DFT results

According to DFT-PBEsol, Au3Sn4 (C2/m) has an average volume per atom of 24 Å3/atom. At the DFT-PBEsol level, Co2GaGe (Fm-3m) shows an average volume per atom of 12 Å3/atom. According to DFT-r2SCAN, Ba6ScAl3O12 (Amm2) has an average volume per atom of 15 Å3/atom. According to vdW-DF3-opt2, ordered GeTe0.5Se0.5 (P4/mmm) has an average volume per atom of 24 Å3/atom. According to r2SCAN+rVV10, BaPbTi2O6 (Pmm2) has an average volume per atom of 13 Å3/atom. At the r2SCAN+rVV10 level, GeSb2Se4 (Cm) shows an average volume per atom of 26 Å3/atom. At the EAM (force field) level, Fe6Co (I4/mmm) shows an average volume per atom of 12 Å3/atom. According to DFT-PBEsol, Sb2OS2 (Cmc21) has an average volume per atom of 21 Å3/atom. In the lab, Sb2OS2 (P-1) shows a volume of 21.36 Å³/atom (diffraction). At the PBEsol+D3(BJ) level, MgBi2O6 (P42/mnm) shows an average volume per atom of 13 Å3/atom. At the DFT-PBEsol level, Ni2Cu4Sn7Sb (Pm) shows an average volume per atom of 19 Å3/atom. According to GFN1-xTB (tight binding), Sn4SiCGe4 (P1) has an average volume per atom of 23 Å3/atom. According to SevenNet-0 (machine-learned potential), Zr4CuGa (I422) has an average volume per atom of 20 Å3/atom. At the DFT-HSE06 level, InAl2As3 (Cc) shows an average volume per atom of 25 Å3/atom. According to DFT-PBEsol, SrMgZn2Ge2 (P-3m1) has an average volume per atom of 20 Å3/atom. At the SevenNet-0+D3(BJ) (machine-learned potential) level, RhAsTe (P213) shows an average volume per atom of 19 Å3/atom. According to DFT-r2SCAN, Ca3Mg6SbP2As3 (P31m) has an average volume per atom of 24 Å3/atom.